DFT results

With HSE06@PBE, we obtain for a sheet of Sn3S4Se2 (+1% biaxial strain in its plane) a computed E_g of 1.8 eV.
With LDA, we obtain for Ti3TaSi4 [#47] ((001)-plane biaxial strain: +1.6%, cell clamped out of plane) a computed E_g of 0.0 eV.
Calculations on Ag2TaNbO6 [R3] with HSE06@PBE yield a computed E_g of 3.6 eV.
With GW (G0W0 from PBE), we obtain for rock-salt PbTe (under uniaxial strain of +1% in the [001] direction) a computed E_g of 1.2 eV. As measured, unstrained PbTe (Fm-3m) has a band gap of 0.29 eV (powder, diffuse reflectance).
Calculations on Al4SbP3 [#215] (under uniaxial strain of +2% in the [001] direction) with GW (G0W0 from PBE) yield a computed E_g of 1.1 eV.
Calculations on GaBaLiF6 [#163] with HSE06@PBE yield a computed E_g of 8.3 eV.
Calculations on B2 IrAl [Pm-3m] (-3% uniaxial strain along [111], other dimensions held) with LDA yield a computed E_g of 0.0 eV.
With PBEsol, we obtain for SnTe2 [#227] a computed E_g of 0.0 eV.